- Hf5Zn4Al (P4/mmm, no. 123): DFT-HSE06 (remark: without LO-TO splitting) highest-frequency Γ mode without LO–TO splitting 287 cm⁻¹
- PaRu2In (Fm-3m, no. 225), +1.6% (001) biaxial strain: DFT-PBEsol (remark: without LO-TO splitting) highest-frequency Γ mode without LO–TO splitting 168 cm⁻¹
- AuCuZn2 (Pmmn, no. 59), -2.4% biaxial strain in (001), no Poisson relaxation: PET-OMat-S (machine-learned potential) (remark: without LO-TO splitting) highest-frequency Γ mode without LO–TO splitting 223 cm⁻¹
- C2H6O6 (P21/c, no. 14), under an applied pressure of 1.5 GPa: rVV10 (remark: without LO-TO splitting) highest-frequency Γ mode without LO–TO splitting 3007 cm⁻¹ [experiment: C2H6O6 (P21/c) at ambient pressure: highest zone-centre phonon = 3498 cm⁻¹ (295 K, polarized infrared reflectance)]
- cinnabar-type mercury(II) selenide (P3221, no. 154), under an applied pressure of 1 GPa: r²SCAN+D3(BJ) (remark: without LO-TO splitting) highest-frequency Γ mode without LO–TO splitting 219 cm⁻¹ [experiment: HgSe (F-43m) at ambient pressure: highest zone-centre phonon = 133 cm⁻¹ (90 K, Raman scattering)]
- HfGa2F8 (C2/m): PET-MAD-S 1.6 (machine-learned potential) (remark: without LO-TO splitting) highest-frequency Γ mode without LO–TO splitting 645 cm⁻¹
- Ca2Sr2SiGe (P-4m2): PET-MAD-S 1.6 (machine-learned potential) (remark: without LO-TO splitting) highest-frequency Γ mode without LO–TO splitting 215 cm⁻¹
- Sc3ZrRu4 (C2/m): DFT-PBEsol (remark: without LO-TO splitting) highest-frequency Γ mode without LO–TO splitting 267 cm⁻¹